Simulation summary

Within DFT-PBE, BaCaTi2O6 (P4/mmm) is found to have a volume of 12 Å³ per atom. Ca2SbVO6 (I4/m) was studied in PET-OMat-S (machine-learned potential), where its volume equals 12 Å³ per atom. Within DFT-r2SCAN, Sn2SbCl (P-6m2) is found to have a volume of 31 Å³ per atom. gold monochloride (P6_3mc) was studied in DFT-PBE (remark: doubtful: it relaxed to a cell whose proportions differ from the given one's by over 8%), where its volume equals 25 Å³ per atom. Within DFT-PBEsol, Fe3Co5 (Amm2) (-2.4% biaxial strain in the (001) plane) is found to have a volume of 10 Å³ per atom. Within DFT-PBEsol, LuScSi2S7 (C2) (at 8 GPa) is found to have a volume of 19 Å³ per atom. Within PBE+D3(BJ), In4TeSeS2 (P3m1) (+1% biaxial strain in the (0001) plane) is found to have a volume of 30 Å³ per atom. In experiments on Sb2Te3 (R-3m), the volume is 31.97 Å³/atom (302 K, diffraction). Within DFT (LDA), antimony(III) telluride (R-3m) is found to have a volume of 31 Å³ per atom. Within SevenNet-0 (machine-learned potential), Sn4CdS5 (I-4m2) is found to have a volume of 32 Å³ per atom. In the lab, unstrained FeNi (P4/mmm) shows a volume of 11.49 Å³/atom (diffraction). Within PET-OMat-S (machine-learned potential), L10 FeNi (+2% biaxial strain in the (001) plane) is found to have a volume of 11 Å³ per atom. InGa3P3As (P3m1) was studied in DFT (LDA), where its volume equals 22 Å³ per atom. Within DFT-PBEsol, HfTiGeSi3 (C2) is found to have a volume of 15 Å³ per atom. Within DFT-PBE, NbWAl10 (P312) (-1.5% biaxial strain in the (0001) plane) is found to have a volume of 16 Å³ per atom. When unstrained ScS (Fm-3m) is measured, the volume is 17.23 Å³/atom (diffraction). rock-salt ScS (Fm-3m) (+4.5% biaxial strain in the (111) plane) was studied in DFT-PBE, where its volume equals 19 Å³ per atom. TiMoN2 (P3m1) was studied in DFT-PBE, where its volume equals 10 Å³ per atom. NbTi (Pm-3m) was studied in DFT (LDA), where its volume equals 16 Å³ per atom. As measured, unstrained AuCu3 (Pm-3m) has a volume of 13.08 Å³/atom (diffraction). L12 AuCu3 (Pm-3m) (+1.6% biaxial strain in the (001) plane) was studied in DFT-PBE, where its volume equals 14 Å³ per atom. Within DFT-PBE, LuCoMnO4 (R3m) is found to have a volume of 12 Å³ per atom. Within PET-OMAD-S (machine-learned potential), InAl2Sb3 (P3m1) (+0.5% uniaxial strain along [1-100]) is found to have a volume of 31 Å³ per atom. Co3NiSi8 (Pmmm) (+1% biaxial strain in the (001) plane) was studied in GFN1-xTB (tight binding), where its volume equals 14 Å³ per atom. When Ta2O5 (Pmmm) is measured, the volume is 12.73 Å³/atom (diffraction). tantala (Pmmn) was studied in DFT-PBE, where its volume equals 14 Å³ per atom. ZrZn2Ga (P4/mmm) was studied in revPBE, where its volume equals 17 Å³ per atom. Within DFT-PBEsol, In2GeHfO7 (Cm) is found to have a volume of 14 Å³ per atom. HfZr4N5 (I4/m) was studied in MACE-MPA-0 (machine-learned potential), where its volume equals 12 Å³ per atom. Within PBE+D3(BJ), Bi2Te (P-3m1) is found to have a volume of 34 Å³ per atom. TaNbO4 (Pmmm) was studied in MACE-MPA-0 (machine-learned potential), where its volume equals 12 Å³ per atom. Within SevenNet-l3i5 (machine-learned potential), MnCoPd3Fe3 (P-4m2) is found to have a volume of 13 Å³ per atom. When Sr3Ti2O7 (I4/mmm) is measured, the volume is 12.92 Å³/atom (diffraction). Within MACE-MPA-0 (machine-learned potential), n = 2 Ruddlesden–Popper Sr3Ti2O7 is found to have a volume of 13 Å³ per atom. Within DFT (LDA), AlBAs2 (R3m) is found to have a volume of 18 Å³ per atom. Within Stillinger-Weber (force field), CdHgSSe (R3m) (at 1 GPa) is found to have a volume of 26 Å³ per atom. PbAl2ZrO6 (P4/mmm) was studied in DFT-PBEsol, where its volume equals 10 Å³ per atom. HfSn3Se8 (P-3m1) was studied in PET-OMat-S+D3(BJ) (machine-learned potential), where its volume equals 25 Å³ per atom.